Simulation summary

compound, symmetry, system, theory, remark, computed E_gap [eV], measured
CsNa₂Bi, Fm3̄m, -, LDA, -, 0.19, -
Rh₂Ni₃(101̄1) slab, R3̄m, d_slab = 8.9 Å, HSE06, -, 0.00, -
YPtPdIn(110) slab, F4̄3m, d_slab = 7.1 Å, HSEsol, -, 0.00, -
Fe₃Ga₂(112̄0) slab, R3̄m, d_slab = 4.0 Å, HSE06, -, 0.00, -
Sc₂AlP₃, C222, -, r²SCAN, -, 1.81, -
Cs₂SrGe₂Se₄, C2/m, -, LDA, -, 0.62, -
Au₂SnBi, -, "slab cut parallel to the (001) plane, thickness ≈ 8 Å, indexed as {10-10} in the underlying hexagonal cell", HSE06, -, 0.00, -
Ba₂TaS₂Se₂, I4/mmm, -, HSE06, -, 0.00, -
SrLa₄Se₅(110) slab, I4/mmm, d_slab = 12.1 Å, HSE06, -, 0.00, -
Cs₂ThI₆, P3̄m1, -, r2SCAN+rVV10, -, 3.41, -
ZrMnGe₂(101) slab, P4/nmm, d_slab = 10.4 Å, HSE06, -, 0.00, -
Cs₂KI₃(112̄0) slab, P3̄m1, d_slab = 5.2 Å, HSE12s, -, 4.65, -
L12 Fe₃Ga(311) slab, -, d_slab = 6.5 Å, HSE06, -, 0.00, -
K₃InBr₄, I4/mmm, -, r²SCAN, -, 2.72, -
La₆Ag₅Al, -, "slab cut parallel to the (010) plane, approx. thickness: 8 Å, orientation: {110} (parent cubic basis)", HSE12s, -, 0.00, -
Sc₃BiTe₂, -, "slab cut parallel to the (001) plane, ca. 12 Å thick, in the ordered crystal's own setting, outermost Te sites occupied by Se", LDA, -, 0.00, -
Rb₂In₂Se₃S, Pm, -, HSE06, -, 2.04, -
ScAgZn₂(110) slab, Fm3̄m, d_slab = 4.5 Å, HSE12s, -, 0.00, -
ScAu₄, I4/m, -, HISS+SOC, -, 0.00, -
BaSr₂Ag₆(101̄0) slab, P6/mmm, d_slab = 14.2 Å, LDA, -, 0.00, -
RaAs₂O₆, P3̄1m, -, r²SCAN, -, 4.01, -
ordered Rb₀.₈K₀.₂H, R3̄m, -, HSE06, -, 3.98, -
RbNaHgF₆, P312, -, HSEsol, "doubtful: the cells may differ in a second way, such as a distortion that only some of them made, so their differences needn't come from the stated change", 0.00, -
PbF3, Fm-3m, -, HSEsol, -, 3.33, -
Cs₂In₂As₂O, C2/m, -, AM05, -, 0.97, -
Cu2CdTiSe2Te2, Fmm2, -, r²SCAN, -, 0.42, -
IrNiSe₄, C2/m, "nanosheet, number of layers: 1", HSEsol, -, 0.00, -
La₃Pt₃P₂(001) slab, Cmcm, d_slab = 7.7 Å, rev-vdW-DF2, -, 0.00, -
CdHg₂S₃, Cc, -, HSE06, -, 0.96, -
tin monosulfide(100) slab, I4/m, d_slab = 11.1 Å, r²SCAN, -, 1.54, "bulk SnS (orthorhombic (GeS-type, Pnma)): band gap = 1.09 eV (single crystal, 300 K, optical absorption)"
Mg₂AuSn(110) slab, P4/mmm, d_slab = 11.5 Å, HSE03+SOC, -, 0.00, -
CaMgPt₂Al(100) slab, I4̄m2, d_slab = 8.2 Å, HSE06, -, 0.00, -